| compound | space group | case | experiment | method | atomic volume [Å^3/atom] |
|---|---|---|---|---|---|
| rhombohedral zinc telluride | R3̄m, #166 | - | ZnTe (F-43m): volume 28.22 Å³/atom (diffraction) | PBEsol+D3(BJ) | 25.0 |
| tetragonal InZnLu₂ | P4/mmm, #123 | - | - | DFT-PBEsol | 22.0 |
| tetragonal MgZr₂ScN | P4/mmm, #123 | +1.6% biaxial strain parallel to (001) | - | rSCAN | 18.7 |
| hexagonal Al₂Cu₃La | P6/mmm, #191 | - | - | PET-OMat-S (machine-learned potential) | 17.0 |
| tetragonal In₂SrBa | P4/mmm, #123 | - | - | DFT-r2SCAN | 36.1 |
| trigonal BiY₃Se₄F₄ | P3m1, #156 | - | - | r2SCAN+D3(BJ) | 19.1 |
| rock-salt tantalum carbide | Fm3̄m, #225 | +1.5% [111] uniaxial strain | unstrained TaC (Fm-3m): volume 11.04 Å³/atom (diffraction) | LAK | 11.4 |
| trigonal Sn₂GeS₃Se₃ | P3m1, #156 | - | - | r2SCAN+D3(BJ)-ATM | 23.8 |